First-principles data

crystal; symmetry; case; measured; functional; remark; result
WRuN2; P63/mmc; -; -; PET-OMat-S (machine-learned potential); without LO-TO splitting; highest zone-center phonon frequency 595 cm⁻¹
Rb2PdAgF6; I4/mmm; -3% uniaxial strain along [001]; -; GGA-PBEsol; -; volume 15.9 Å³ per atom
β-copper(II) selenide; -; -0.8% biaxial strain in the (001) plane; -; GGA-PBEsol; -; longest distance from Se to its first shell of neighbours 2.447 Å
Li4AgCl5; R-3m; -; -; PET-OMAD-S (machine-learned potential); -; lowest optical phonon at the zone centre (negative if imaginary) 49.71 cm⁻¹
Cu2IrGa; Fm-3m; at 15 GPa; -; GGA-PBEsol; -; calculated band gap 0.00 eV
SnGeSi4; P3m1; -; -; GGA-PBE; -; "shear modulus (Hill average) 48.98 GPa; Young's modulus (Hill average) 119.1 GPa; elastic constant C11 140.3 GPa; elastic constant C12 36.68 GPa; elastic constant C13 30.44 GPa"
ScAlPAs; Cc; -; -; GGA-PBEsol; -; formation energy -0.63 eV per atom
PtS2; P-3m1; -1.6% uniaxial strain along [1-100]; unstrained PtS2 (P-3m1): band gap = 0.7 eV (powder, quoted from Hulliger); PBE0; -; calculated band gap 1.15 eV
SrPbHf2O6; Pmm2; -; -; MACE-MPA-0 (machine-learned potential); -; lowest optical phonon at the zone centre (negative if imaginary) 38.17 cm⁻¹
In2AlPAs2; Cm; at 4 GPa; -; GGA-PBE; -; "lattice constant a 13.65 Å; lattice constant b 4.127 Å; lattice constant c 5.838 Å; density 4.881 g/cm³; mean distance to the nearest neighbour 2.438 Å; shortest distance from Al to its first shell of neighbours 2.335 Å"
Na2ReMoO6; R-3; -; -; MACE-MPA-0 (machine-learned potential); -; lowest optical phonon at the zone centre (negative if imaginary) 48.31 cm⁻¹
manganese bismuth (MnBi); P63/mmc; -; ordered moment = 3.9 μB (for Mn, at 5 K, by neutron diffraction, on a single crystal); r²SCAN; -; "density of states within about 0.2 eV of the Fermi level 0.352 states/eV per atom; mean Fermi velocity 6.988 10⁵ m/s; spin polarisation near the Fermi level 21.48 %; largest spin moment on one atom 4.067 μB"
C15 HfZn2; -; -; -; GGA-PBE; -; "density of states at the Fermi level 1.419 states/eV per atom; shear modulus (Hill average) 57.99 GPa; Young's modulus (Hill average) 148.1 GPa; elastic constant C11 187.0 GPa; elastic constant C12 72.82 GPa; elastic constant C44 58.61 GPa"
InGaAl2N4; P3m1; -; -; SevenNet-l3i5 (machine-learned potential); -; elastic constant C44 69.44 GPa
SbB2N3; P63/mcm; -; -; HSE; -; calculated band gap 1.30 eV
NbMoS4; P-6m2; -; -; WC; -; calculated band gap 0.00 eV
Al2B2As3P; P-6m2; -; -; PBE+D3(BJ); -; volume 17.0 Å³ per atom
KInPI; R3m; -; -; GGA-PBE; doubtful; hole mass (harmonic mean over directions) 0.294 m_e
ZrSSe; -; two-dimensional crystal; -; RPBE; -; electron affinity 5.04 eV
InGaPAs; R3m; -0.75% biaxial strain in the (0001) plane; -; GGA-PBE; without LO-TO splitting; highest zone-center phonon frequency 327 cm⁻¹
LiOH; P4/nmm; -; -; DFT-LDA; -; mean electron effective mass 0.68 electron masses
Cd2Hg2SeTe3; Pm; -; -; Stillinger-Weber (force field); -; "shear modulus (Hill average) 18.18 GPa; Young's modulus (Hill average) 48.00 GPa"
Ca2CuFeO4; P4/mmm; +3.6% biaxial strain in the (001) plane; -; r²SCAN; -; net magnetic moment 0.48 μB per atom
CdZnO2; Cm; Cm order with 50% unlike pairs; -; GGA-PBEsol; -; energy relative to the Cm order with 58% unlike pairs 21.66 meV/atom
HfZr2N3; P63/mmc; -; -; GGA-PBE; doubtful: it includes the strain energy of another functional's geometry; energy relative to the P-6m2 order -0.031 meV/atom
LiCaP; P-62m; -; -; GW (G₀W₀@PBE); -; calculated smallest direct gap 2.517 eV
WTaSi; Cmcm; -; -; DFT-LDA; -; volume 15.3 Å³ per atom
CsAgO; I4/mmm; started as I-4m2; -; GGA-PBE; -; calculated smallest direct gap 1.432 eV
PbBe3O4; P-62c; -; -; MACE-MPA-0 (machine-learned potential); -; formation energy -2.37 eV per atom
Y3Sc2InN6; P2/m; -; -; PET-OMat-S (machine-learned potential); -; formation energy -1.45 eV per atom
ThPdSn; F-43m; -; -; r²SCAN; without LO-TO splitting; highest zone-center phonon frequency 137 cm⁻¹
GeSiO4; I-4; +2.25% biaxial strain in the (001) plane; -; GW (G₀W₀@PBE); -; calculated smallest direct gap 7.517 eV